{"formula": "hexagonal ZnSe", "case": "under 3 GPa", "lab value": "ZnSe (wurtzite, P63mc) at ambient pressure: band gap 2.8 eV (0 K, direct)", "xc": "PBE0", "calculated band-gap energy [eV]": 3.19}
{"formula": "Ti3In", "sg": "Pm-3m", "xc": "HSE06", "calculated band-gap energy [eV]": 0.00}
{"formula": "BaS3", "sg": "P-421m", "case": "+1.5% biaxial strain in the (001) plane, other dimensions held", "lab value": "BaS3 (P-421m): band gap 2.51 eV (nanostructure, diffuse reflectance)", "xc": "r²SCAN", "calculated band-gap energy [eV]": 1.76}
{"formula": "HfTiGe2C4", "sg": "P3m1", "case": "using the HfTiSi2C4 cell parameters", "xc": "DD-PBE0", "calculated band-gap energy [eV]": 1.67}
{"formula": "InGaAlAs3", "sg": "C222_1", "xc": "HSE06", "calculated band-gap energy [eV]": 1.38}
{"formula": "Pt2CuZn", "sg": "Pmmm", "xc": "r²SCAN", "calculated band-gap energy [eV]": 0.00}
{"formula": "ordered AlAs0.25Sb0.75", "sg": "Amm2", "case": "under 1 GPa", "xc": "HSE06", "calculated band-gap energy [eV]": 1.18}
{"formula": "WMo2", "sg": "P-1", "case": "biaxially strained by +3% in the (010) plane", "xc": "HSE06", "calculated band-gap energy [eV]": 0.00}
{"formula": "wurtzite-derived Mg2SbN3", "case": "-2.4% strain along [001], no Poisson relaxation", "xc": "HSE06", "calculated band-gap energy [eV]": 2.75}
{"formula": "ThOsH6", "sg": "R-3m", "case": "under 4 GPa", "xc": "PBEsol", "calculated band-gap energy [eV]": 1.96}
{"formula": "KMgCuSe2", "sg": "P2/c", "case": "under 4 GPa", "xc": "r²SCAN", "calculated band-gap energy [eV]": 2.17}
{"formula": "Ga5N2P2As", "sg": "R3m", "case": "on the lattice of Al5N2P2As", "xc": "HSE06", "calculated band-gap energy [eV]": 0.00}